DFT results

Q: What does r2SCAN give for LaMnRuSi2 (I-4m2, No. 119) (-1.5% uniaxial strain along [100])?
A: The net magnetic moment μ is 0.53 μ_B/atom.

Q: What does GW (G0W0 from PBE) give for zinc telluride (ZnTe) (F-43m, No. 216)?
A: The calculated E_g is 2.27 eV.
As measured, it has a band gap of 2.39 eV (2 K).

Q: What does PET-OMat-S+D3(BJ) (machine-learned potential) give for Ga2AlN3 (P3m1, No. 156) (+1.5% biaxial strain in the (0001) plane)?
A: The mean atomic volume is 11.4 Å³/atom.

Q: What does PET-OMat-S (machine-learned potential) give for RuCu (Cmmm, No. 65) (remark: without LO-TO splitting)?
A: The top zone-centre optical mode is 242 cm^-1.

Task: estimate the PET-OMat-S (machine-learned potential) result for Mo2N (I41/amd) (+2% biaxial strain in the (110) plane).
Answer: mean atomic volume 12.3 Å³/atom
In the lab, unstrained Mo2N (I41/amd) shows a volume of 11.76 Å³/atom (diffraction).

Task: estimate the rSCAN result for Bi2FeAlO6 (C2/m, No. 12) (at 8 GPa) (remark: doubtful: the result may owe much to the strain of another method's geometry).
Answer: net magnetic moment μ 0.41 μ_B/atom

Q: What does PBEsol give for Ca2TiSnO6 (Pmm2, No. 25)?
A: The m_h* (harmonic average over directions) is 1.587 m_e.

Task: estimate the r2SCAN result for rubidium tetrabromopalladate (Rb2PdBr4) (P4/mmm, No. 123).
Answer: calculated E_g 1.55 eV